Task: estimate the LDA+SOC result for GaAl [R-3m] ((0001) biaxial strain, ε = -1%).
Answer: computed band gap 0.00 eV

Task: estimate the GGA-PBE result for a 2D form of WSeTe.
Answer: mean electron mass 0.37 m_e

Task: estimate the PBE0@PBE result for Al₈P₇As [Pmm2] (-1% [010] uniaxial strain).
Answer: computed band gap 2.81 eV

Task: estimate the SevenNet-0 (machine-learned potential) result for hcp Ag ((11-20) biaxial strain, ε = +1.5%).
Answer: volume 18.3 Å³/atom
Measurements on unstrained Ag (P63/mmc) find a volume of 17.81 Å³/atom (diffraction).

Q: What does GGA-PBEsol give for HfTiN₂ [P4/mmm]?
A: The volume is 10.4 Å³/atom.

Q: What does GGA-PBE give for Mn₂PdZn [P4/mmm] ((001) biaxial strain, ε = +0.5%)?
A: The density of states within about 0.4 eV of the Fermi level is 0.805 states/eV per atom, the largest spin moment on one atom is 3.665 μB, the energy relative to the unstrained cell is 0.194 meV/atom and the mean in-plane stress, positive in tension is 0.178 GPa.

Task: estimate the HSE03 result for ZrTiSn₂S₈ [C2/m] ((001) biaxial strain, ε = -3.6%).
Answer: computed smallest direct gap 0.699 eV

Q: What does HSE06@PBE give for Y₂TaNbO₈ [C2] (-1.5% [010] uniaxial strain)?
A: The computed band gap is 5.69 eV.